Computed values

We ran r2SCAN on α-ThC₂ and found that its lowest plasma energy ħω_p over all polarisations is 3.75 eV, its solar absorptance of a flat surface is 31 %, its quasi-static Q_LSPR (−ε1/ε2) at 633 nm is 0.58, its reflectivity at 633 nm is 71 % and its daylight transmittance at a film thickness of 10 nm is 45 %.
We ran r2SCAN on trigonal MoNiP₈ (P3̄1c) and found that its formation energy from the elements is -0.31 eV per atom.
When orthorhombic ReAlSi (Ibam) is calculated with r2SCAN, the mh* along the heaviest direction is 8.73 m0, the density of states effective mass of holes mdh is 0.66 m0, the energy separation between the highest and second-highest valence bands at the VBM k-point is 0.85 eV, the minimum splitting between the top two valence bands near the VBM is 0.75 eV, the contrast between electron and hole directions is 26.5 and the average effective mass of the heavier carrier is 0.54 m0.
We ran r2SCAN+rVV10 on tetragonal ThSe (P4/nmm) and found that its atomic volume is 26.0 Å³/atom. Experimentally, ThSe (Fm-3m) has a volume of 25.19 Å³/atom (diffraction).
We ran r2SCAN+rVV10 on TlI (P63/mmc) and found that its atomic volume is 52.5 Å³/atom. Measurements on TlI (Pm-3m) find a volume of 36.99 Å³/atom (diffraction).
When trigonal Nb₂In₇C (P3̄m1) is calculated with PBEsol, the formation energy from the elements is -0.16 eV per atom.
We ran r2SCAN on NiAs-type TiSb (P6₃/mmc) and found that its solar absorptance of a flat surface is 52 %, its quasi-static Q_LSPR (−ε1/ε2) at 800 nm is 0.00, its reflectivity at 800 nm is 45 % and its daylight transmittance at a film thickness of 10 nm is 24 %.
We ran r2SCAN on hexagonal CaScNi₂As₂ (P6₃/mmc) and found that its width of the photon-energy interval showing hyperbolic behaviour is 0.00 eV, its metric chroma (C*) is 3, its CIE L* is 70, its a* (redness/greenness) is 1, its b* is -3 and its lowest plasma energy ħω_p over all polarisations is 3.20 eV.